Calculated properties

* rhombohedral SnI2 (R-3m, rhombohedral), in the PbI2 lattice: GW (G0W0@PBE) calculated Eg 2.75 eV; vs experiment: unstrained SnI2 (C2/m): band gap = 2.4 eV
* monoclinic Pb2Cd2S3Te (Cm, monoclinic), ε_[010] = -0.8%, uniaxial: HSE06 calculated Eg 1.23 eV
* rhombohedral Ge3Si5 (R3m, rhombohedral): MS-PBEl calculated Eg 0.90 eV
* orthorhombic C2Si3 (Imm2, orthorhombic): HSE06 calculated Eg 0.00 eV
* cubic TiW2 (Fd-3m, cubic): WC calculated Eg 0.00 eV
* tetragonal Ti2Ni2Cu2InAl (P-4m2, tetragonal): BEEF-vdW calculated Eg 0.00 eV
* tetragonal Mn2P (I4/mcm, tetragonal), shear strain of +3.6% between the [001] and [110] directions: HSE06 calculated Eg 0.00 eV; vs experiment: unstrained Mn2P (P-62m): band gap = 0 eV (a metal, no gap)
* rhombohedral Li2YO6I (R-3, rhombohedral), pressure: 12 GPa: WC calculated Eg 3.26 eV
* chalcostibite CuSbS2, uniaxial strain ∥ [100]: +3%, transverse dimensions constant: LDA calculated Eg 0.59 eV; vs experiment: unstrained CuSbS2 (Pnma): band gap = 1.5 eV
* orthorhombic PdSi, biaxially strained by -2% in the (001) plane: HSE06 calculated Eg 0.00 eV; vs experiment: unstrained PdSi (B31, Pnma): band gap = 0 eV (a metal, no gap)
* hexagonal Li3P (P63/mmc, hexagonal): HSE06@PBE calculated Eg 1.31 eV
* monoclinic CoWMo6 (C2/m, monoclinic): PBEsol+SOC (remark: not the ground state) calculated Eg 0.00 eV
* tetragonal Ga2Al4P3Sb3 (P-4m2, tetragonal): M06-2X calculated Eg 3.30 eV
* orthorhombic InGa3PSb2As (Pmm2, orthorhombic), ε_[001] = -1%, uniaxial: LDA calculated Eg 0.00 eV
* CdHg3Zn2Se6 (P1): PBEsol calculated Eg 0.00 eV
* cubic TiMnRhGe (F-43m, cubic), biaxially strained by -1.6% in the (001) plane: HISS calculated Eg 1.20 eV